Calculated properties

## Cs3HgBr5 in Pnma
r2SCAN+rVV10 results
volume: 40 Å³/atom
experimental value: volume 40.47 Å³/atom (diffraction)

## Sr2NiH5 in I4mm
DFT-r2SCAN results
volume: 13 Å³/atom

## NaTiVO5 in C2/c
DFT-r2SCAN results
calculated band gap: 2.7 eV

## Cu5Zn2Al in I4/mmm
DFT-r2SCAN results
elastic constant (C11): 178 GPa
elastic constant (C12): 112 GPa
elastic constant (C13): 137 GPa
elastic constant (C33): 155 GPa
elastic constant (C44): 97.5 GPa
elastic constant (C66): 75.3 GPa

## Ba3PbBr4F4 in P4mm
r2SCAN+rVV10 shifted to the HSE06 gap results
onset of direct absorption at 1 per μm: 4.97 eV
calculated onset above band gap: 0.08 eV
onset of direct absorption at 10 per μm: 5.40 eV
direct absorption at 589 nm: 0.00 per μm
efficiency of an ideal solar cell 0.5 μm thick by direct absorption: 0.0 %

## C16H12CdN6S4 in P2_1/c
r2SCAN+rVV10 results
elastic constant (C44): 8.6 GPa
elastic constant (C55): 10.0 GPa
elastic constant (C66): 6.1 GPa
elastic constant (C15): 2.0 GPa
elastic constant (C25): -2.2 GPa
elastic constant (C35): 3.9 GPa

## K5NaI6 in C2/m
r2SCAN+rVV10 results
volume: 41 Å³/atom

## thorium nitride fluoride in R-3m
DFT-r2SCAN results
electrons per atom (filled shells, Th 6d): 1.7
band centre from the valence band top (filled shells, Th 6d): -3.58 eV
electrons per atom (filled shells, Th 5f): 0.6
band centre from the valence band top (filled shells, Th 5f): -2.20 eV
electrons per atom (filled shells, N 2p): 3.9
band centre from the valence band top (filled shells, N 2p): -1.81 eV

## ordered Zr0.5Ti0.5Co in P4/mmm
DFT-r2SCAN results
resistivity times mean free path along worst axis: 14.5 ×10⁻¹⁶ Ω m²
spin polarisation of current: 41 %

## YSn3 in Cmcm
DFT-r2SCAN results
absorption of a small sphere in water (400 to 700 nm): 15 μm²/μm³
absorption of a small sphere in water (700 to 1350 nm): 3.2 μm²/μm³

## Sc4AgAl3 in I4/mmm
DFT-r2SCAN results
mean Bader charge (Sc): 1.38 e
mean Bader charge (Ag): -1.43 e
mean Bader charge (Al): -1.36 e

## K2NpO2Br4 in C2/m
r2SCAN+U results
net magnetic moment: 0.0 μB/atom

## Sc2Mg2Ir4B in I4/mmm
DFT-r2SCAN results
elastic constant (C11): 298 GPa
elastic constant (C12): 79.5 GPa
elastic constant (C13): 114 GPa
elastic constant (C33): 249 GPa
elastic constant (C44): 31.3 GPa
elastic constant (C66): 88.0 GPa

## MnAl2Te4 in I-4
r2SCAN+rVV10 shifted to the HSE06 gap results
calculated onset above band gap: 0.20 eV
onset of direct absorption at 10 per μm: 3.13 eV
direct absorption at 589 nm: 0.00 per μm
efficiency of an ideal solar cell 0.5 μm thick by direct absorption: 7.6 %

## Hf3Ti2As3 in P6_3/mcm
DFT-r2SCAN results
calculated band gap with spin-orbit coupling: 0.00 eV

## Fe2Pd3Pt2 in Cmmm
DFT-r2SCAN results
volume: 15 Å³/atom

## AgTeO2(NO3) in Pbcn
DFT-r2SCAN results
distance to the next valence band: 0.00 eV

## KBiMn2Cl8 in P-1
r2SCAN+U+rVV10 results
electron density of states mass: 3.9 m_e
effective density of conduction states at 300 K: 1.9e+20 per cm³
distance to the next conduction band of its spin: 0.11 eV
hole mass: 5.1 m_e
hole density of states mass: 4.1 m_e
effective density of valence states at 300 K: 2.1e+20 per cm³

## Zn(H2PO4)2·2H2O in P2_1/c
DFT-HSE06 results
calculated least direct gap: 7.09 eV
calculated band gap with spin-orbit coupling: 7.04 eV

## HfFePt2 in P4/mmm
DFT-r2SCAN results
elastic constant (C11): 280 GPa
elastic constant (C12): 169 GPa
elastic constant (C13): 151 GPa
elastic constant (C33): 349 GPa
elastic constant (C44): 107 GPa
elastic constant (C66): 155 GPa

## Hf3ZrCo2 in Fmm2
r2SCAN+SOC results
magnetic anisotropy constant: 0.23 MJ/m³
magnetic anisotropy energy: 0.078 meV per magnetic atom

## Ta2VPt in Ama2
DFT-r2SCAN results
resistivity times mean free path along worst axis: 23.8 ×10⁻¹⁶ Ω m²

## RhPd2Sn2 in Cmc21
DFT-r2SCAN results
states at the Fermi level per eV per atom of its element (Rh 4d): 0.62
states at the Fermi level per eV per atom of its element (Pd 4d): 0.24
states at the Fermi level per eV per atom of its element (Sn 5s): 0.068
states at the Fermi level per eV per atom of its element (Sn 5p): 0.37

## La2(CN2)NCl in Cmmm
DFT-r2SCAN results
hole mass (along c): 0.73 m_e
hole mass (along b): 2.6 m_e
hole mass (along a): 4.0 m_e